First-principles data

Mercury-site gallium (Ga$_\text{Hg}$) (next to 4 S) in trigonal Cd4 Hg2 S3 Se3 in P3m1 (dopant: Ga, 16.7%) was studied in DFT (PBE), where its lattice constant a equals 4.308 angstrom, its unit cell dimension c equals 20.97 angstrom, its average of the 4 shortest interatomic distances from the doping site equals 2.366 angstrom and its ΔV$_{atom}$/V$_{atom}$ equals -0.537 %.
tetragonal Mg1 Se2 Sr1 in P4/mmm was studied in GLLB-SC, where its calculated minimum vertical band gap equals 2.897 eV.
Within optB88-vdW, monoclinic Hf3 S5 Se3 W1 in Pm is found to have an electronic DOS in a window of about ±0.4 eV centered on the Fermi energy of 0.366 states/eV per atom.
Within DFT-LDA, copper-site lithium (Li$_\text{Cu}$) in theta-CuGa$_{2}$ (on 1 of 8 sublattice sites) is found to have an electronic DOS in a window of about ±0.4 eV centered on the Fermi energy of 0.248 states/eV per atom.
Within HSE06@PBE, a neutral Zr vacancy in HfZrO4 in I41/a (24-atom cell) is found to have a calculated largest gap near E$_{F}$ of 5.265 eV and a calculated energy gap between occupied and unoccupied states of 5.265 eV.
Within DFT (PBEsol), trigonal O2 Ti1(10$\bar{1}$1) in P3$_{1}$21 (thickness t = 7.8 Å) is found to have a calculated minimum vertical band gap of 3.447 eV. Measurements on bulk O2 Ti1 (anatase, I41/amd) find a smallest direct gap of 3.98 eV (experiment quoted from earlier work).
Within PET-OMAD-S (machine-learned potential), orthorhombic N2 Nb1 Ta1(100) in Imm2 (thickness t = 8.8 Å) is found to have an E$_{surf}$ of 2.95 J m-2.
An isolated sheet of monoclinic C2 Co1 N2 S2 in C2/m (layer count 2) was studied in DFT-LDA, where its electron work function equals 4.90 eV.